Simulation summary

In the lab, Bi2S3 (Pnma) shows a band gap of 1.3 eV (orthorhombic) and a density of 6.624 g/cm³ (bismuthinite, native mineral, specific gravity). In the lab, Bi2S3 (Pnma) shows a smallest direct gap of 1.7 eV (electrodeposited film). We ran HSE06+D3 on Bi2S3 (Pnma) and found that its calculated Eg^dir is 1.92 eV, its calculated band gap including spin-orbit coupling is 1.38 eV, its D_calc is 7.23 g/cm³ and its decomposition energy (negative if stable) is -91 meV per atom. When La10Bi8O27 (P1) is calculated with HSE06 hybrid DFT, the calculated Eg^dir is 2.23 eV. We ran HSE06 hybrid DFT on BaNdAlO4 (P212121) (remark: 4f levels left out) and found that its calculated Eg^dir is 5.86 eV. When Cs2NdTbTe4 (P2/c) is calculated with HSE06 hybrid DFT (remark: 4f levels left out), the calculated Eg^dir is 1.94 eV and the calculated band gap including spin-orbit coupling is 1.65 eV. We ran HSEsol on MgVO2 (R-3m) and found that its calculated Eg^dir is 3.49 eV and its D_calc is 4.78 g/cm³. We ran HSE06 hybrid DFT on Li2ZnSiTeSe3 (Pmn21) and found that its calculated Eg^dir is 2.31 eV and its calculated band gap including spin-orbit coupling is 2.24 eV. We ran HSE06 hybrid DFT on Sr3TiGe2O9 (P-3m1) and found that its calculated Eg^dir is 4.56 eV, its calculated band gap including spin-orbit coupling is 4.26 eV, its D_calc is 5.92 g/cm³ and its decomposition energy (negative if stable) is 60 meV per atom. We ran HSE06 hybrid DFT on Ag2SO2 (P213) and found that its calculated Eg^dir is 2.06 eV.